Simulation summary

Compound & Space group & System & expt. & Functional & Remark & Result \\
\hline
ordered InSbTe$_{1.5}$Se$_{1.5}$ & - & free-standing 2D crystal & - & LAK & doubtful: it includes the strain energy of another functional's geometry & ΔE$_{mix}$ vs. isostructural 2D InSbTe$_{3}$ and 2D InSbSe$_{3}$ 20.98 meV/atom \\
fcc rhodium (111) & - & 10.9-Å-thick slab & work function 5.46 eV (single crystal, (111) face, recommended value from a review of measurements) & PBE & - & WF 5.16 eV \\
ordered In$_{0.4}$Al$_{0.6}$As$_{0.2}$Sb$_{0.8}$ & R3m, no. 160 & - & - & MACE-MPA-0 (machine-learned potential) & - & single-crystal elastic constant C44 18.14 GPa \\
ordered Sb$_{2}$S$_{1.5}$Te$_{1.5}$ & - & neutral v$_{\mathrm{Te}}$ (6-fold site) in a sheet, cell size N$_{atoms}$ = 20 & - & HSE06@PBE & - & calculated max. energy gap near E$_{F}$ 1.508 eV; calculated occupied-unoccupied gap 1.508 eV \\
hcp Ru & P63/mmc & - & - & r2SCAN & - & near-Fermi-level density of states (DOS, window half-width ≈ 0.2 eV) 0.736 states/eV per atom; avg. Fermi velocity v$_{F}$ 7.285 10⁵ m/s \\
D023 zirconium trialuminide & I4/mmm, no. 139 & Pb$_{\mathrm{Al}}$ (site 1 of 3), substitution level 1/30 & - & LDA & - & near-Fermi-level density of states (DOS, window half-width ≈ 0.4 eV) 0.273 states/eV per atom \\
lead bromide & P6$_{3}$mc, no. 186 & free-standing 2D crystal, 2-layer slab & - & rev-vdW-DF2 & - & electron affinity χ 4.47 eV \\
PbBi (110) & P4/mmm, no. 123 & 10.0-Å-thick slab & - & r2SCAN & - & WF 3.72 eV \\
zabuyelite (lithium carbonate) & C2/c, no. 15 & - & - & PBE & - & smallest interatomic separation 1.286 angstrom \\
ordered GeSe$_{1.5}$S$_{0.5}$ & Cm, no. 8 & - & - & PBE+D3(BJ) & doubtful & hole effective mass (harmonic mean over directions) 1.417 m0 \\
MgCdZnO3 & P3m1 & - & - & PBE & without LO-TO splitting & highest optical phonon frequency at Γ 566 cm⁻¹ \\
alpha-germanium telluride & R3m, no. 160 & neutral Ge$_{\mathrm{Te}}$, Te-rich chemical potentials, 32 atoms per supercell, biaxial ε$_{∥}$ = +1% in (0001) & - & RPBE & doubtful: it relaxed to a cell whose proportions differ from the given one's by over 8% & E$_{f}$ 1.59 eV \\
FeNiB2 & Amm2 & (010) surface, 4.3 Å film & - & PBEsol & - & total magnetic moment per atom 0.34 μ_B/atom \\
ordered Ta$_{0.5}$Nb$_{0.5}$C & P$\bar{6}$m2, no. 187 & - & - & PBE & - & heat of formation -0.23 eV per atom \\
SnPtSe$_{4}$ & P2/m, no. 10 & free-standing 2D crystal, 4-layer slab & - & rVV10 & - & energy of cleavage 0.48 J/m2 \\
Ti2SeS & Imm2 & (100) surface, 8.2 Å film & - & PBEsol & - & surface energy γ 1.66 J/m2 \\